Calculated properties

crystal & space group & system & experiment & theory & remark & result \\
\hline
orthorhombic PtSiSb & Pbca, #61 & neutral Sb-on-Pt antisite defect (SbPt), pure-element reservoirs, 24-atom supercell & - & AM05 & doubtful: it includes the strain energy of another functional's geometry & defect formation energy 3.9 eV \\
monoclinic ordered Ta₀.₇₅Nb₁.₂₅N₃ & Pm, #6 & - & - & PET-OMAD-S (machine-learned potential) & - & bulk modulus 317 GPa \\
monoclinic TiSnTaS₆ & Cm, #8 & ultrathin sheet, 1L & - & rVV10 & - & density of electronic states g(E) within roughly 0.2 eV on either side of the Fermi level 0.310 states/eV per atom \\
orthorhombic Y₆Rh₅Cu (010) surface & Cmmm, #65 & d_slab = 7.2 Å & - & LDA & doubtful: it includes the strain energy of another functional's geometry & E_surf 1.7 J/m² \\
trigonal Fe₅Sn & P-3m1, #164 & neutral Sn-on-Fe antisite defect (SnFe) (next to 12 Fe and 2 Sn), 36-atom supercell, Sn-rich conditions & - & MACE-MPA-0 (machine-learned potential) & - & defect formation energy 1.1 eV \\
tetragonal CuAlSe₂ & P4₂/m, #84 & neutral Al-on-Se antisite defect (AlSe), 32 atoms/cell & - & DD-RSH-CAM & - & computed HOMO-LUMO gap 1.472 eV; net spin magnetic moment per cell 1 μB; largest local spin magnetic moment μ_spin 0.093 μB \\
La6CSb2 & Fm-3m & (111) surface, 5.8 Å film & - & mBEEF & - & density of electronic states g(E) within roughly 0.2 eV on either side of the Fermi level 1.602 states/eV per atom \\
TeSe2 & C2/m & sheet, 4 layers & - & LDA & - & ionisation energy 5.0 eV \\
monoclinic MnBeTe₂ & Cm, #8 & - & - & PBEsol+SOC & not the ground state & magnetization M 1.2 μB/atom \\
tetragonal ordered Cd₀.₅Hg₀.₅S (100) surface & P-4m2, #115 & d_slab = 10.4 Å & - & LDA & - & ionisation energy 5.8 eV \\
trigonal Ca₂Cu₄SiGe & P-3m1, #164 & Pd at the Cu position (PdCu) (next to 3 Cu and 3 Si), 1 out of 16 & - & OFR2 & - & density of electronic states g(E) within roughly 0.4 eV on either side of the Fermi level 0.375 states/eV per atom \\
Ca3AgGa3Sn2 & P-62m & - & - & r²SCAN & - & ΔH_f -0.5 eV atom⁻¹ \\
rhombohedral ordered In₀.₅Al₀.₅Sb (11-20) surface & R3m, #160 & d_slab = 9.0 Å & - & r²SCAN & - & average distance from each atom to its closest neighbor 2.707 Å; film thickness (nucleus to nucleus) 7.644 Å; shortest interatomic distance 2.659 Å \\
trigonal Mg₃Y₃Pt₂Al & P31m, #157 & neutral Mg-on-Al antisite defect (MgAl), 54 atoms/cell & - & HSE06 & - & density of electronic states g(E) within roughly 0.4 eV on either side of the Fermi level 0.589 states/eV per atom \\
monoclinic SnBi₃AsS₇ & Cm, #8 & - & - & HSE06 & - & computed E_g 0.2 eV \\
L12 VRh₃ & - & Mn at the vanadium position (Mn(V)), 1 out of 8 & - & MACE-MPA-0 (machine-learned potential) & - & energy of substitution 0.8 eV \\
Ir5Pt3Ni2 & Cm & - & - & SevenNet-l3i5 (machine-learned potential) & - & G_Hill 89.22 GPa; Hill-averaged Young's modulus 237.7 GPa; frequency of the highest optical mode at Γ in the computed cell 232.7 cm-1; energy relative to the composition-weighted average of Ir₄Ni and Pt₄Ni in their R-3m forms 13.84 meV/atom; Poisson's ratio (Hill) 0.332; longitudinal sound velocity v_l (polycrystalline) 4.288 km s⁻¹ \\
tetragonal MgIr₄ & I4/m, #87 & - & - & PBEsol & - & density of electronic states g(E) within roughly 0.2 eV on either side of the Fermi level 0.659 states/eV per atom; G_Hill 158.4 GPa; Hill-averaged Young's modulus 398.8 GPa; elastic stiffness c11 436.1 GPa; elastic stiffness c12 179.3 GPa; elastic stiffness c13 199.7 GPa \\
hexagonal ScMnGe (10-10) surface & P-62m, #189 & d_slab = 11.3 Å & - & r²SCAN & doubtful & work function 3.2 eV \\
tetragonal ScAg₂GaS₄ & I-4, #82 & Pb at the Ga position (PbGa), 1 out of 5 & - & r²SCAN & - & energy of substitution 1.8 eV \\
rhombohedral InAlO₃ & R3, #146 & - & - & PBEsol & - & a-axis lattice constant 5.090 Å; c-axis length 14.94 Å \\
tetragonal LaAuZn₂Ge (100) surface & I4mm, #107 & d_slab = 6.3 Å & - & HSE06 & - & computed E_g 0.0 eV \\
tetragonal CuHfP₂ (101) surface & P4/nmm, #129 & d_slab = 9.9 Å & - & HSE06 & - & work function 5.1 eV \\
monoclinic InAlBP₃ & Cm, #8 & - & - & PBEsol & - & G_Hill 53.99 GPa; Hill-averaged Young's modulus 136.1 GPa; Poisson's ratio (Hill) 0.260; longitudinal sound velocity v_l (polycrystalline) 6.714 km s⁻¹; transverse elastic wave velocity in the polycrystal 3.823 km s⁻¹; Θ_D (elastic) 479.3 K \\
monoclinic LiP & P2₁/c, #14 & Te at the P position (TeP) (4-fold site), 1 out of 32 & - & MS1 & - & net spin magnetic moment per cell 0.999 μB; largest local spin magnetic moment μ_spin 0.219 μB \\
LaRh2Zn5 & Immm & (010) surface, 7.5 Å film & - & HSEsol & doubtful: it includes the strain energy of another functional's geometry & E_surf 1.2 J/m² \\
rhombohedral Al₂B₅N₅As₂ & R3m, #160 & - & - & r2SCAN+rVV10 & - & density of electronic states g(E) within roughly 0.4 eV on either side of the Fermi level 0.091 states/eV per atom \\
α-CaF₂ & - & - & volume 13.50 Å³/atom (100 K, diffraction) & LDA & - & V/N 13 Å³ per atom \\
Ir3Zn2 & R-3m & (10-11) surface, 7.1 Å film & - & SOGGA & - & work function 4.9 eV \\
trigonal SrMgAu₂Ge₂ (11-20) surface & P-3m1, #164 & d_slab = 6.6 Å & - & TM & - & density of electronic states g(E) within roughly 0.2 eV on either side of the Fermi level 0.504 states/eV per atom \\
Al2Ge2O7 & C2/c & (001) surface, 9.1 Å film & - & r²SCAN & - & E_surf 1.4 J/m² \\
trigonal Sn₄S₃SeTe₄ & P3m1, #156 & - & - & HSE06+D3(BJ) & - & density of electronic states g(E) within roughly 0.4 eV on either side of the Fermi level 0.160 states/eV per atom \\